Simulation summary

formula; space group; case; method; result; measured
monoclinic MgZn₃O₄; #6; -; PBEsol+D3; calculated band-gap energy 1.25 eV; Mg0.25Zn0.75O (alloy, wurtzite, P63mc): band gap 3.8 eV (film, 300 K, optical absorption)
Y2CdSe4; Fd-3m; at 2 GPa; DFT (LDA); "unit-cell parameter a 11.37 angstrom; mass per unit volume 5.481 g/cm³; average nearest-neighbour interatomic distance 2.630 angstrom; smallest first-neighbour distance of yttrium 2.781 angstrom; longest Y bond length in the first coordination shell 2.781 angstrom; ΔV/V_0 -2.872 %"; Y2CdSe4 (spinel, Fd-3m) at ambient pressure: a = 11.65 Å
orthorhombic BaPbTi₂O₆; #25; +1.6% biaxial strain in the (010) plane; GW (G₀W₀@PBE); calculated smallest direct gap 3.928 eV; -
orthorhombic Ti₂NF₂Cl; #47; -3% uniaxial strain along [010]; PET-OMAD-S (machine-learned potential); volume per atom 12.9 Å³/atom; -